formula & symmetry & system & method & remark & result & measured \\
\hline
orthorhombic WHfO$_5$ & Pmn2$_1$ & - & LAK & - & electron effective mass 0.80 m0 & - \\
orthorhombic ordered Si$_{0.5}$Ge$_{0.5}$ & Pmma & at 6 GPa & SCAN & without LO-TO splitting & highest Γ-point phonon frequency 531 1/cm & Si0.5Ge0.5 (diamond-type random alloy, Fd-3m): highest zone-centre phonon 490 cm⁻¹ (film, 300 K, Raman scattering) \\
rhombohedral MnCoLuO$_4$ & R3m & -1.5% biaxial strain in the (0001) plane & PBE & - & out-of-plane strain normal to (0001) 1.525 % & - \\
monoclinic AlAuCl$_4$ & C2/m & at 4 GPa & HSE06@PBE & - & theoretical bandgap 2.91 eV & - \\
orthorhombic WCrB$_2$ & Amm2 & +1.2% biaxial strain in the (100) plane & PET-OMat-S (machine-learned potential) & - & volume 9.7 Å³ per atom & - \\
trigonal HgPb$_2$S$_2$Te & P3m1 & - & PBE & - & incompressibility 22 GPa & - \\
rhombohedral ordered Na$_{0.5}$Li$_{0.5}$Ta$_{0.5}$Nb$_{0.5}$O$_3$ & R3 & +3.6% uniaxial strain along [0001], other dimensions held & PBE & - & theoretical bandgap 4.26 eV & - \\
Fe6CdGe6 & Cmcm & - & PBE & - & magnetic moment 0.83 Bohr magnetons per atom & - \\
AlB2-type hafnium diboride & - & - & PBEsol & - & single-crystal elastic constant C33 477.1 GPa; single-crystal elastic constant C44 280.0 GPa; VRH Poisson's ratio 0.134; aggregate compressional wave velocity V$_P$ 7.315 km s⁻¹; polycrystalline transverse sound velocity 4.755 km s⁻¹; Debye temperature from elastic constants 727.1 K & Poisson's ratio 0.12 (polycrystal), Debye temperature 550 K \\
trigonal Pt$_3$Co$_5$Mn$_2$ & P3m1 & - & PET-OMat-S (machine-learned potential) & - & incompressibility 179 GPa & - \\
tetragonal Nb$_2$MgS$_6$ & P4$_2$/mnm & - & SevenNet-0 (machine-learned potential) & - & min. optical phonon freq. at Γ (imag. as negative) -102.9 1/cm & - \\
CdCl2-type manganous chloride & - & - & LDA+U & not the ground state & magnetic moment 1.67 Bohr magnetons per atom & - \\
cubic Ba$_2$MgTeO$_6$ & Fm-3m & - & MACE-MPA-0 (machine-learned potential) & - & aggregate compressional wave velocity V$_P$ 5.511 km s⁻¹; polycrystalline transverse sound velocity 3.183 km s⁻¹; Debye temperature from elastic constants 436.2 K & - \\
tetragonal ordered Hf$_{0.5}$Zr$_{0.5}$S$_2$ & I4$_1$/a & - & SevenNet-0+D3(BJ) (machine-learned potential) & - & volume 20.1 Å³ per atom & - \\
rhombohedral TaSi$_7$C$_8$ & R3m & +2.4% uniaxial strain along [0001] & PBE & - & volume 11.2 Å³ per atom & - \\
trigonal AlB$_3$N$_3$As & P3m1 & at 2 GPa & PBE+D3(BJ) & - & theoretical bandgap 0.00 eV & - \\